gold [Fm3̄m, cubic] / PBE (remark: doubtful) / elastic constant C11: 155.6 GPa / elastic constant C12: 133.4 GPa / Poisson's ratio (Hill): 0.435 / longitudinal wave speed cL in a polycrystal: 3.018 km s⁻¹; vs expt.: C11 = 192.44 GPa (single crystal, 296.5 K), C12 = 157 GPa (fcc), Poisson's ratio = 0.42 (hard drawn), longitudinal speed of sound = 3.24 km/s (polycrystal, 295 K)
InAg4Cd2Sn [R-3m] / PET-OMAD-S (machine-learned potential) / elastic constant C11: 100.6 GPa / elastic constant C12: 71.20 GPa / elastic constant C13: 61.41 GPa / elastic constant C33: 107.5 GPa / elastic constant C44: 4.13 GPa